DFT results

- tetragonal zircon BVO(1 1 0) (I41/amd), 10.5 Å thick film: HSE06 hybrid DFT computed E_g 3.9 eV
- alpha-cristobalite-like carbon dioxide: r2SCAN meta-GGA heat of formation -0.9 eV per atom
- ordered Zr0.5Ti0.5O2 (P21): DFT (PBE) average distance d_avg from Zr to the 7 nearest atoms 2.155 Å
- Al3B2P2As3(11-20) (R3m), 5.6 Å thick film: DFT (PBEsol) work function φ 4.8 eV
- Co3Pd5FeNi3 (P31m): EAM (force field) mean atomic volume 13 Å³ per atom
- Zn3S2Se (P3m1): Stillinger-Weber (force field) mean atomic volume 21 Å³ per atom
- AlGa3SbPAs2 (Pm): DFT (PBEsol) computed E_g 0.4 eV
- BiSbTe3 (R-3m), sheet, 2 layers: PBE+D3(BJ) cleavage energy E_cl 0.5 J/m²
- BiNbCl (P3m1), ultrathin sheet, 3 monolayers: DFT (PBE) (remark: doubtful) work function φ 3.7 eV
- Cd2ZnMg4O7 (Cm): DFT (PBE) electron effective mass 0.24 m₀
- rhombohedral Sb2Se3 (R-3m), sheet, 2 layers: PBE+D3(BJ) mean NN distance 2.833 Å, height difference Δz between the highest and lowest atoms 16.28 Å, average interlayer distance d 9.405 Å
- β-indium monoselenide (P63/mmc), ultrathin sheet, 1L nanosheet: PBE+D3(BJ) computed E_g (direct) 1.750 eV; vs measured: bulk InSe (P63/mmc): band gap 1.34 eV (single crystal, 17 K, optical absorption edge)
- CdZnS2 (P3m1), (11-20) surface, 4.0 Å film: DFT (PBE) ionization potential (IP) 6.3 eV
- PtLi2Sb (F-43m), Va_Pt[0] defect, 32-site supercell, all Δμ = 0 relative to the elemental phases: DFT (PBE) E_form 1.5 eV
- ordered As2S1.5Se1.5 (Cm): r2SCAN+rVV10 computed E_g 0.9 eV; vs measured: As2S1.5Se1.5 (amorphous): optical gap 2.0 eV
- ordered Ge0.5Si0.5O2(1 0 0) (Pmn21), 8.4 Å thick film: PET-OMat-S (machine-learned potential) surface energy per unit area 1.9 J/m²
- Sn2CdAu (P-3m1): DFT (PBEsol) (remark: doubtful: the k-mesh, or the interpolation on it, may be too coarse) density of states within about 0.4 eV of the Fermi energy 0.368 states/eV per atom
- ZrHf2C3(0 0 1) (Immm), 4.9 Å thick film: r2SCAN meta-GGA density of states within about 0.2 eV of the Fermi energy 0.435 states/eV per atom
- Cu3TaSe3S (R3m): DFT (PBEsol) computed width of the largest electronic gap close to E_F 1.571 eV, computed energy of the lowest unoccupied state relative to the highest occupied state 1.571 eV
- CsKHI (P4mm), Te substituting for I, 1 in 8: optB88-vdW net spin magnetization integrated over the cell 1 μB, maximum spin magnetic moment on a single atom 0.382 μB
- Hf3Ge2 (P4/mbm), Mo_Hf defect (6-fold site), sublattice concentration 1/18: vdW-DF-C09 density of states within about 0.4 eV of the Fermi energy 0.589 states/eV per atom
- ordered AlSb0.5As0.5 (P-4m2), Va_As[0] defect, 32-site supercell: HSEsol (remark: doubtful) net spin magnetization integrated over the cell 0.000 μB, maximum spin magnetic moment on a single atom 0.000 μB
- WCaPb2O6 (I4/m): r2SCAN+rVV10 hole conductivity effective mass (directional harmonic mean) 0.746 m₀, highest zone-center phonon frequency of the computed cell 827.8 cm^-1
- HfC (hafnium carbide) (P63mc), Va_Hf[0] defect (site 1 of 2), 32-site supercell: DFT (PBEsol) (remark: doubtful: the moment doesn't fit the electron count, so bands are partly filled on this k-mesh) computed width of the largest electronic gap close to E_F 0.520 eV, computed energy of the lowest unoccupied state relative to the highest occupied state 0.000 eV
- rhombohedral bismuth(11-20) (R-3m), 4.6 Å thick film: r2SCAN meta-GGA (remark: doubtful: it includes the strain energy of another functional's geometry) surface energy per unit area 0.3 J/m²; vs measured: Bi (phase not stated): mean surface energy 0.501 J/m² (509 to 518 K)
- In2SbBi (P4mm), ultrathin sheet, 2 monolayers: PBE+D3(BJ) (remark: doubtful) cleavage energy E_cl 1.0 J/m²
- double perovskite TiLa2MgO6(0 1 0), 5.6 Å thick film: DFT-LDA (remark: doubtful: it includes the strain energy of another functional's geometry) surface energy per unit area 1.4 J/m²
- ordered Ga0.5Al0.5N(0 1 0) (Cm), 4.7 Å thick film: DFT (PBEsol) surface energy per unit area 2.2 J/m²
- PbTiO3 (P-1), Sb substituting for Pb, 1 in 8: DFT (PBEsol) (remark: doubtful: it includes the strain energy of another functional's geometry) ΔE_sub 1.3 eV
- Sn3S5Se (P3m1), Va_S[0] defect (site 1 of 5), 36-site supercell: PBE+D3(BJ) computed width of the largest electronic gap close to E_F 0.567 eV, computed energy of the lowest unoccupied state relative to the highest occupied state 0.567 eV
- InAgAu3(11-20) (P3m1), 6.9 Å thick film: DFT (PBEsol) (remark: doubtful: it includes the strain energy of another functional's geometry) surface energy per unit area 0.9 J/m²
- Ti2CN (R-3m), (10-10) surface, 3.5 Å film: PET-OMat-S (machine-learned potential) surface energy per unit area 2.6 J/m²